Formula & Space group & Functional & Remark & Result & observed \\
\hline
α-MoSi₂ & I4/mmm, No. 139 & BLYP & - & cell parameter a 3.277 Å; c-axis length 7.961 Å & a = 3.197 Å (tetragonal) \\
CdCsDySe₃ & Cmcm, No. 63 & RPBE & - & cell parameter a 4.370 Å; b-axis length 16.929 Å; c-axis length 11.391 Å & a = 4.242, b = 15.827, c = 11.083 Å (153 K, diffraction, on the paper's own axes) \\
tetragonal BaO₃Ti & P4mm, No. 99 & PBE+D3 & - & cell parameter a 3.973 Å; c-axis length 4.094 Å & a = 3.994, c = 4.033 Å (tetragonal perovskite, XRD) \\
NaInO2 & R-3m & HSEsol & - & cell parameter a 3.213 Å; c-axis length 16.229 Å & a = 3.235 Å (rhombohedral delafossite, hexagonal setting) \\
full-Heusler GeRu₂Ti & - & r2SCANh & - & cell parameter a 6.019 Å & a = 6.034 Å (polycrystal, 300 K, powder X-ray diffraction) \\
BiP₂S₇Tl₂ & C2/c, No. 15 & r2SCAN+D3 & D3 may have made this false & cell parameter a 23.060 Å; b-axis length 6.698 Å; c-axis length 18.547 Å; crystallographic angle β 120.98 deg & - \\
B2 HfRh & - & revPBE & - & cell parameter a 3.291 Å & a = 3.227 Å (experimental value quoted from Pearson's Handbook) \\
AgNbO₃ & Pbcm, No. 57 & PBE+D3 & - & cell parameter a 5.578 Å; b-axis length 5.648 Å; c-axis length 15.584 Å & a = 5.547, b = 5.604, c = 15.642 Å (polycrystal, 295 K, on the paper's own axes) \\
B₆La & Pm-3m, No. 221 & r2SCANh & - & cell parameter a 4.148 Å & a = 4.157 Å (single crystal, possible B vacancies, X-ray diffraction) \\
La₃Ni & Pnma, No. 62 & BEEF-vdW & - & cell parameter a 7.225 Å; b-axis length 10.276 Å; c-axis length 6.635 Å & - \\
layered CoLiO₂ & R-3m, No. 166 & r2SCAN+U & - & cell parameter a 2.807 Å; c-axis length 14.002 Å & a = 2.814, c = 14.052 Å (α-NaFeO2 type) \\
orthorhombic NiSi & Pnma, No. 62 & OFR2 & - & cell parameter a 5.127 Å; b-axis length 3.330 Å; c-axis length 5.569 Å & a = 5.175, b = 3.332, c = 5.609 Å (diffraction, on the paper's own axes) \\
Cs2HgSn3Se8 & P212121 & BLYP & it relaxed far from the starting structure & cell parameter a 8.432 Å; b-axis length 14.783 Å; c-axis length 19.853 Å & a = 7.92, b = 12.666, c = 18.538 Å (293 K, diffraction, on the paper's own axes) \\
8H hexagonal perovskite Ba₄LiO₁₂Ta₃ & - & PBE0 & - & cell parameter a 5.790 Å; c-axis length 19.134 Å & a = 5.802, c = 19.085 Å (8H perovskite) \\
spinel CdIn₂O₄ & - & PBE+D3 & - & cell parameter a 9.256 Å & a = 9.166 Å (diffraction) \\
Bi₂CdS₄ & C2/m, No. 12 & HSE06 & - & cell parameter a 13.199 Å; b-axis length 3.986 Å; c-axis length 15.039 Å; crystallographic angle β 115.40 deg & a = 13.12, b = 3.986, c = 14.623 Å (single crystal, 296.2 K, single-crystal X-ray diffraction, on the paper's own axes) \\
chalcopyrite AgGaS₂ & - & PBE+D3 & - & cell parameter a 5.712 Å; c-axis length 10.428 Å & a = 5.755 Å \\
Hg₂O₄S & P2/c, No. 13 & HSEsol & - & cell parameter a 6.249 Å; b-axis length 4.475 Å; c-axis length 8.342 Å; crystallographic angle β 92.69 deg & a = 6.277, b = 4.429, c = 8.36 Å (single crystal, 295 K, single-crystal X-ray diffraction, on the paper's own axes) \\
Cs₂Se₈Sn₃Zn & P2₁2₁2₁, No. 19 & B3LYP & it relaxed far from the starting structure & cell parameter a 8.047 Å; b-axis length 14.584 Å; c-axis length 19.280 Å & a = 7.815, b = 12.653, c = 18.375 Å (293 K, diffraction, on the paper's own axes) \\
eitelite C₂MgNa₂O₆ & - & r2SCANh & - & cell parameter a 4.915 Å; c-axis length 16.234 Å & a = 4.938, c = 16.388 Å (298 K, synchrotron powder XRD) \\
A15 AuTi₃ & - & HSE06 & - & cell parameter a 5.086 Å & a = 5.096 Å (A15, X-ray diffraction) \\
Se₅Th₂ & Pbcn, No. 60 & PBE0 & - & cell parameter a 7.993 Å; b-axis length 10.670 Å; c-axis length 8.018 Å & a = 7.922, b = 10.716, c = 7.938 Å (diffraction, on the paper's own axes) \\
C40 CrSi₂ & P6₂22, No. 180 & RPBE & - & cell parameter a 4.431 Å; c-axis length 6.397 Å & a = 4.431, c = 6.364 Å (single crystal, XRD) \\